{"formula": "Al3Cu", "sg": "#194", "case": "on the lattice of IrAl3", "xc": "PBE", "mean distance to the nearest neighbour [Å]": 2.508, "mean distance from the Cu site to its 11 nearest neighbours [Å]": 2.681}
{"formula": "Al2Si", "sg": "#164", "case": "on the lattice of GaAl2", "xc": "PBE", "density of states within about 0.2 eV of the Fermi level [states/eV per atom]": 0.429}
{"formula": "Al3PAs2", "sg": "P3m1", "xc": "PBE0@PBE", "calculated band gap [eV]": 2.67}
{"formula": "nickel", "sg": "#225", "xc": "PET-OMat-S (machine-learned potential)", "bulk modulus [GPa]": 207, "experimental value": "bulk modulus 177.3 GPa (293 K, unmagnetised, soft)"}
{"formula": "ordered SrHf0.5Ti0.5O3", "sg": "#123", "case": "+2.4% uniaxial strain along [001]", "xc": "PBEsol", "volume [Å³/atom]": 13.0}
{"formula": "CSiZr2", "sg": "#26", "xc": "r2SCAN", "density of states within about 0.2 eV of the Fermi level [states/eV per atom]": 0.227}
{"formula": "MoSSe", "sg": "#187", "case": "+3.6% biaxial strain in the (0001) plane, other dimensions held", "xc": "LDA", "remark": "doubtful: the gap is so narrow that the bands may be crossed or inverted", "calculated smallest direct gap [eV]": 0.553}
{"formula": "Pb3SiS8", "sg": "R-3m", "case": "-0.8% biaxial strain in the (0001) plane", "xc": "PET-MAD-S 1.6 (machine-learned potential)", "energy relative to the unstrained cell [meV/atom]": 0.722, "mean in-plane stress, positive in tension [GPa]": -0.570}
{"formula": "Ta2Zr3", "sg": "#156", "xc": "PET-OMAD-S (machine-learned potential)", "remark": "without LO-TO splitting", "highest zone-center phonon frequency [cm-1]": 185}
{"formula": "ordered Ga0.25Al0.75As", "sg": "#8", "xc": "PBEsol", "lowest optical phonon at the zone centre (negative if imaginary) [cm⁻¹]": 65.02, "mean electronic relative permittivity": 10.48, "long-wavelength refractive index (mean over directions)": 3.237, "experimental value": "Ga0.25Al0.75As (alloy, F-43m): refractive index 3.08 (film, at 1310 nm, m-line grating coupling)"}
{"formula": "CaLiSn2", "sg": "#216", "xc": "PBE", "density of states within about 0.2 eV of the Fermi level [states/eV per atom]": 0.464, "mean Fermi velocity [10⁵ m/s]": 5.597}
{"formula": "boron antimonide", "case": "two-dimensional crystal, +3.6% biaxial strain in its plane", "xc": "r2SCAN", "ionization energy [eV]": 4.83}
{"formula": "B1 hafnium mononitride", "xc": "PBE", "density of states within about 0.2 eV of the Fermi level [states/eV per atom]": 0.307, "mean Fermi velocity [10⁵ m/s]": 10.73, "shear modulus (Hill average) [GPa]": 162.2, "Young's modulus (Hill average) [GPa]": 405.5, "elastic constant C11 [GPa]": 584.3, "elastic constant C12 [GPa]": 113.3, "experimental value": "shear modulus 202 GPa (cubic), Young's modulus 498 GPa (rock salt, orientation average from single-crystal elastic constants), C11 679 GPa (rock salt), C12 119 GPa (295 K, neutron scattering)"}
{"formula": "ordered Mo0.75W0.25Si2", "sg": "#71", "xc": "PBE", "lattice constant a [Å]": 4.555, "lattice constant b [Å]": 7.871, "lattice constant c [Å]": 9.109, "density [g/cm³]": 7.083, "mean distance to the nearest neighbour [Å]": 2.604}
{"formula": "ordered Sc0.875Al0.125N", "sg": "#12", "case": "-2.4% uniaxial strain along [100]", "xc": "PBEsol", "volume [Å³/atom]": 10.7}
{"formula": "TiWAl2Co2", "sg": "Imm2", "xc": "PBE", "density of states within about 0.2 eV of the Fermi level [states/eV per atom]": 1.263}
{"formula": "GeS4Sb2", "case": "two-dimensional crystal, +2.4% uniaxial strain in its plane, at right angles to a shortest lattice vector, other dimensions held", "xc": "r2SCAN+rVV10", "remark": "doubtful", "electron affinity [eV]": 5.11}
{"formula": "tetragonal lanthanum oxide chloride", "case": "+4.5% biaxial strain in the (100) plane", "xc": "HSE06@PBE", "calculated smallest direct gap [eV]": 6.630}
{"formula": "Hf3O8Sn", "sg": "#156", "xc": "LDA", "lattice constant a [Å]": 6.271, "lattice constant c [Å]": 10.23, "density [g/cm³]": 3.728, "mean distance to the nearest neighbour [Å]": 1.917, "shortest distance from Hf to its first shell of neighbours [Å]": 1.913, "longest distance from Hf to its first shell of neighbours [Å]": 1.924}
{"formula": "CGe2Si2Sn", "sg": "#156", "xc": "RPBE", "density of states within about 0.2 eV of the Fermi level [states/eV per atom]": 0.271}
{"formula": "ordered GaSe0.5S0.5", "case": "two-dimensional crystal, +0.5% biaxial strain in its plane", "xc": "LDA", "energy relative to the unstrained cell [meV/atom]": 0.343, "mean in-plane stress, positive in tension [N/m]": 0.531}
{"formula": "Co4InTl", "sg": "P-6m2", "case": "at 6 GPa", "xc": "CHGNet 0.3.0 (machine-learned potential)", "volume [Å³/atom]": 14.1}
{"formula": "β-Si3N4", "sg": "P63/m", "case": "+6.75% shear strain between [0001] and [11-20]", "xc": "RPBE", "calculated band gap [eV]": 4.12, "experimental value": "unstrained Si3N4 (amorphous): band gap 5.0 eV (approximate value)"}
{"formula": "LaBiAl2O6", "sg": "I-42m", "case": "+1.5% biaxial strain in the (001) plane, other dimensions held", "xc": "PBE", "mean distance to the nearest neighbour [Å]": 2.051, "shortest distance from Bi to its first shell of neighbours [Å]": 2.484, "longest distance from Bi to its first shell of neighbours [Å]": 2.974}
{"formula": "AuCuSn2", "sg": "#148", "xc": "PET-MAD-S 1.6 (machine-learned potential)", "bulk modulus [GPa]": 82}
{"formula": "GeO6Te2", "sg": "#14", "case": "+2% uniaxial strain along [001]", "xc": "PBE0@PBE", "calculated smallest direct gap [eV]": 6.125}
{"formula": "cadmium thiochromite thiospinel", "xc": "PBE", "volume [Å³/atom]": 19.5, "experimental value": "volume 19.05 Å³/atom (diffraction)"}
{"formula": "nickel disilicide", "sg": "#225", "case": "at 4 GPa", "xc": "PBEsol", "lowest optical phonon at the zone centre (negative if imaginary) [cm⁻¹]": 325.3}
{"formula": "Ir2CoNi5Si8", "sg": "Pm", "case": "+3% biaxial strain in the (001) plane", "xc": "r2SCAN", "density of states within about 0.4 eV of the Fermi level [states/eV per atom]": 0.308}
{"formula": "CdPbSe2", "sg": "#156", "case": "on the lattice of PbCdS2", "xc": "MS2", "calculated band gap [eV]": 0.49}
{"formula": "Co7Hf4In15Ti4", "sg": "#44", "xc": "PBE", "formation energy [eV/atom]": -0.08}
{"formula": "zinc telluride", "sg": "#186", "case": "-0.75% uniaxial strain along [11-20]", "xc": "MACE-MPA-0 (machine-learned potential)", "volume [Å³/atom]": 29.8, "experimental value": "unstrained ZnTe (F-43m): volume 28.22 Å³/atom (diffraction)"}